First-principles data

Within DFT (r2SCAN), TiMn₂ in Fd3̄m, no. 227 (NSP calculation) is found to have a density of 7.05 g/cm^3, a cohesive energy of the solid of 3.67 eV atom⁻¹ and a D(E_F) of 1.672 per eV per atom. AgHgAsTe₃ in Cc, no. 9 (temperature: 300, doping: 20) was studied in DFT (r2SCAN), where its conductivity effective mass at an electron concentration of 10²⁰ cm⁻³ and 300 K equals 0.45 m0, its N_v*K* for electrons (n = 10²⁰ cm⁻³, T = 300 K) equals 3.8, its doping-optimised n-type power factor along the most favourable axis at 300 K for a 10 fs scattering time equals 18.1 μW/(cm K²), its transport effective mass of holes for p = 10²⁰ cm⁻³ at 300 K equals 0.63 m0, its p-type N_v*K* at 300 K and a carrier density of 10²⁰ cm⁻³ equals 2.1 and its maximum p-type power factor along the best axis at 300 K (τ = 10 fs) equals 12.6 μW/(cm K²). Within DFT (r2SCAN), Mn2FeGe in P4/mmm is found to have a formation energy from the elements of -0.1 eV atom⁻¹. Within r²SCAN+rVV10, Na₂ZnS₂ in Ibam, no. 72 is found to have an average volume per atom of 20 Å^3/atom. NaLuSi₂O₆ in C2/c, no. 15 was studied in DFT (r2SCAN), where its total magnetic moment per atom equals 0.0 μB per atom. As measured, Tl3PS4 (Pnma) has a volume of 26.53 Å³/atom (diffraction). Tl₃PS₄ in C2/m, no. 12 was studied in r²SCAN+rVV10, where its average volume per atom equals 26 Å^3/atom. Within DD-r²SCANH with spin-orbit coupling, CsNbN₂ in Fd3̄m, no. 227 is found to have a theoretical band-gap energy of 2.9 eV. SrLa₂MnS₅ in I4/mcm, no. 140 was studied in DFT (r2SCAN), where its density equals 4.46 g/cm^3 and its cohesive energy of the solid equals 5.22 eV atom⁻¹. ordered Ba₀.₅Ca₀.₅CO₃ in R3̄, no. 148 was studied in DFT (r2SCAN), where its theoretical band-gap energy equals 5.5 eV. In the lab, NiTeSe (kitkaite, P-3m1) shows a density of 7.19 g/cm³ (from lattice constants, X-ray). NiTeSe in C2/m, no. 12 was studied in DFT (r2SCAN), where its density equals 7.04 g/cm^3, its signed distance to the hull of all other phases (positive above) equals 4 meV/atom, its cohesive energy of the solid equals 3.42 eV atom⁻¹ and its D(E_F) equals 0.47 per eV per atom. 2H-CsNiF₃ (compare: structure) was studied in PBEsol against the same structure, where its relative energy ΔE_PBEsol referenced to the lower-energy structure reported for the trial equals 2 meV/atom. Within hybrid DFT (HSE06), BaCd₂Sb₂ in P3̄m1, no. 164 is found to have a theoretical minimum direct energy gap of 0.55 eV.